DFT results

1. ZrNiGe2 (Pmn21), -1% biaxial strain in the (010) plane: DFT (PBEsol) volume per atom 15.6 Å^3/atom
2. Cd2Mg2S3Te (Pmmm), at 4 GPa: DFT (PBEsol) volume per atom 19.8 Å^3/atom
3. InAlNSb (P3m1), +1% uniaxial strain along [0001]: DFT (PBE) volume per atom 22.3 Å^3/atom
4. inverse perovskite Ca3SnO, ε_biax = +0.75% in the (001) plane: DFT (PBEsol) volume per atom 22.1 Å^3/atom; vs expt.: unstrained Ca3SnO (Pm-3m): volume 22.59 Å³/atom (diffraction)